Calculated properties

Q: What does DFT-r2SCAN give for Rb2CrO4 (C2/m)?
A: The mean atomic volume is 19 Å³/atom.
Experiment gives Rb2CrO4 (Pnma) a volume of 18.45 Å³/atom (293 K, diffraction).

Task: estimate the DFT-HSE06 result for ZnIn3AsS4 (P1).
Answer: calculated smallest valence-to-conduction band separation at the same k-point 2.14 eV

Q: What does DFT-r2SCAN give for neodymium iron nickel boride (Nd3Fe2Ni9B4) (P6/mmm)?
A: The mean atomic volume is 12 Å³/atom.

Q: What does r2SCAN+D4 give for P3N5H4Br6 (Cm)?
A: The calculated smallest valence-to-conduction band separation at the same k-point is 2.76 eV.

Task: estimate the r2SCAN+rVV10 result for manganese zinc arsenide (MnZn2As2) (Pmm2).
Answer: formation energy per atom -0.2 eV atom⁻¹

Task: estimate the r2SCAN+rVV10 result for ordered K0.2Li0.8Br (Cc).
Answer: mean atomic volume 28 Å³/atom

Task: estimate the r2SCAN+rVV10 result for thallium beryllium fluoride (TlBeF3) (P-62m).
Answer: volumetric mass density 5.53 g/cm³, energy above the lowest-energy combination of other phases 41 meV/atom and cohesive energy per atom 4.66 eV atom⁻¹

Task: estimate the r2SCAN+rVV10 result for Cs6SbAs (R-3m).
Answer: volumetric mass density 4.67 g/cm³, energy above the lowest-energy combination of other phases 6 meV/atom and cohesive energy per atom 1.83 eV atom⁻¹

Task: estimate the r2SCAN+U result for FeSeO4 (Cmcm).
Answer: mean atomic volume 13 Å³/atom

Q: What does DFT-r2SCAN give for Rb3Ir4Te8 (R-3m)?
A: The mean atomic volume is 31 Å³/atom.

Q: What does r2SCAN+rVV10 give for BiAu3I6 (R-3)?
A: The mean atomic volume is 37 Å³/atom.

Q: What does DFT-PBE give for YRe4B4 (P42/n)?
A: The mean atomic volume is 13 Å³/atom.

Q: What does DFT-PBE give for vacancy-ordered double perovskite Cs2WCl6 (Fm-3m)?
A: The volumetric mass density is 3.69 g/cm³, the energy above the lowest-energy combination of other phases is -32 meV/atom, the cohesive energy per atom is 3.51 eV atom⁻¹ and the DOS(EF) is 1.12 per eV per atom.

Task: estimate the r2SCAN+U result for manganese palladium fluoride (MnPd2F6) (P-31m).
Answer: maximum magnetic moment on an individual atom 4.16 μB, magnetization 0.10 T and energy change from FM to the most stable non-FM ordering -103 meV per magnetic atom

Q: What does r2SCAN+rVV10 give for NaLuSi2O4(OH)4 (P2_1)?
A: The volumetric mass density is 4.36 g/cm³ and the cohesive energy per atom is 5.35 eV atom⁻¹.

Task: estimate the DFT-r2SCAN result for Ni2SiO4 (Fd-3m).
Answer: mean atomic volume 9 Å³/atom
When Ni2SiO4 (Fd-3m) is measured, the volume is 9.30 Å³/atom (296 K, diffraction).

Task: estimate the r2SCAN+rVV10 result for HfMo3Mn3 (P-6m2).
Answer: mean atomic volume 15 Å³/atom

Q: What does DD-r2SCANH with spin-orbit coupling give for cesium calcium chloride (Cs2CaCl4) (Cmcm)?
A: The calculated Eg is 8.2 eV.

Task: estimate the DFT-r2SCAN result for barium iron oxide (Ba2Fe2O5) (Imma).
Answer: degree of spin polarisation of a current flowing in the best direction 0.0 %, maximum altermagnetic spin splitting 0.00 eV, mean altermagnetic spin-splitting energy ⟨ΔE⟩ 0.000 eV and energy gain of the most stable altermagnetic configuration over the lowest non-altermagnetic one -36.3 meV per magnetic atom

Q: What does r2SCAN+U give for La2NiTiO6 (P21/c)?
A: The calculated Eg is 3.5 eV.

Q: What does DD-r2SCANH with spin-orbit coupling give for tetragonal GeS2 (I-42d)?
A: The Eg^dir − Eg (DD-r2SCANH) is 0.33 eV.

Q: What does DFT-PBE give for NdFe2SiC (Cmcm)?
A: The formation energy per atom is -0.4 eV atom⁻¹.

Task: estimate the DFT-r2SCAN result for CsUOCl4 (P4/m).
Answer: magnetic moment per atom 0.0 μB/atom

Q: What does DFT-r2SCAN give for cesium actinium ruthenium oxide (CsAcRu2O7) (P4/mmm)?
A: The formation energy per atom is -1.9 eV atom⁻¹.